First-principles data

HSE06+D3 run on RuW7S16 (Amm2) finished: E_f = -0.80 eV/atom
r²SCAN+rVV10 run on vysotskite (palladium sulfide) (P42/m), (111) surface finished: surface energy = 1.19 J m⁻²
r²SCAN run on Mg14AgIn (P4/mmm) finished: E_f = -0.03 eV/atom
r²SCAN with the RPA's correction run on Nb2SiC (P63/mmc), neutral silicon vacancy defect (Vac_Si) finished: RPA-corrected silicon vacancy formation energy = 1.85 eV
DD-r²SCANH with spin-orbit coupling run on CsV3O8 (cesium trivanadate) (P21/m) finished: minimum direct energy gap less the fundamental gap with the dielectric-dependent hybrid DD-r²SCANH = 0.12 eV
G0W0 with the Wannier-Mott model (from r²SCAN) run on Cu2InBSe4 (I-4) (remark: with the binding by the Wannier-Mott model) finished: calculated optical bandgap at the G0W0/BSE level = 1.28 eV, G0W0-BSE energy of the first direct exciton = 1.28 eV
r²SCAN+rVV10 run on SrSi2O5 (P-1) finished: calculated density = 4.23 g/cm3, ΔE vs. competing phases = 62 meV/atom, E_coh per atom = 6.38 eV/atom
r²SCAN run on TiV2C3 (Immm) finished: shear modulus μ = 218 GPa, Young's modulus of elasticity = 527 GPa
r²SCAN run on Mg4OF6 (P42/nmc) finished: calculated density = 3.34 g/cm3, ΔE vs. competing phases = 86 meV/atom, E_coh per atom = 4.95 eV/atom
HSE06 with independent particles, at long wavelengths run on CsCuTe3 (C2/c), wavelength: 589 finished: n(0) (HSE06, IPA) = 2.82, long-wavelength birefringence in the independent-particle approximation with HSE06 bands = 0.897
HSE run on powellite (calcium molybdate) finished: calculated smallest valence-to-conduction band separation at the same k-point = 5.07 eV, calculated density = 4.22 g/cm3, ΔE vs. competing phases = -148 meV/atom; vs expt.: band gap = 4.76 eV (single crystal, optical absorption edge), density = 4.34 g/cm³ (powellite, average specific gravity of natural samples)
r²SCAN run on InTe3 (Im-3) finished: volume = 38.5 A^3/atom
r²SCAN run on CoSn (P6/mmm) finished: volume = 17.1 A^3/atom
r²SCAN run on Al2GeSe (I-42d) finished: hydrogenic donor binding energy = 43.8 meV, effective Bohr radius of a hydrogenic donor = 13.5 Å, static dielectric constant for point-charge screening = 12.1
GGA-PBEsol run on TiVC2 (R-3m) finished: E_f = -0.73 eV/atom
r²SCAN+rVV10 run on NbGa31Sb8As24 (R3m) finished: shear modulus μ = 41 GPa, Young's modulus of elasticity = 103 GPa
r²SCAN+rVV10 run on Mg5CdS6 (P31m) finished: self-trapped hole (STH) binding energy = 0.23 eV, position of the hole polaron level relative to the valence band edge = 1.47 eV
G0W0 from r²SCAN run on BaPbTi2O6 (I4mm) finished: calculated G₀W₀ gap = 3.69 eV
BEEF-vdW, on RPBE's structures run on BiCu3S4 (Pmn21), (010) surface finished: H adsorption energy (BEEF-vdW) = -0.33 eV, BEEF-vdW adsorption energy of CH3 = 0.39 eV, hydrogen adsorption energy minus CH3 adsorption energy calculated with the BEEF-vdW functional = -0.72 eV
r²SCAN+rVV10 run on Li2MgGe (110) (F-43m) finished: IP = 3.79 eV
rev-vdW-DF2 run on ZrS5 (Cmcm) finished: E_f = -0.76 eV/atom
r²SCAN+rVV10 run on Au5Sn4 (I4/m) finished: volume = 23.6 A^3/atom
r²SCAN run on Ti3NbGe2C2 (P3m1) finished: bulk modulus B_0 = 176 GPa
r²SCAN run on γ-TeO2 (P212121) finished: calculated density = 5.57 g/cm3, ΔE vs. competing phases = -64 meV/atom, E_coh per atom = 3.71 eV/atom; vs expt.: TeO2 (P41212): density = 5.9 g/cm³, cohesive energy = 3.57 eV per atom (heats of formation)